First-principles data

PBEsol run on zinc-blende BP, -0.75% (110) biaxial strain finished: hole mass (harmonic mean over directions) = 0.279 m_e, shear modulus (Hill average) = 166.2 GPa, Young's modulus (Hill average) = 380.1 GPa, energy relative to the unstrained cell = 1.837 meV/atom, mean in-plane stress, positive in tension = -3.383 GPa; vs measured: unstrained BP (F-43m): shear modulus 157 GPa (polycrystal, derived from nanoindentation modulus and X-ray bulk modulus), Young's modulus 362 GPa (polycrystal, nanoindentation)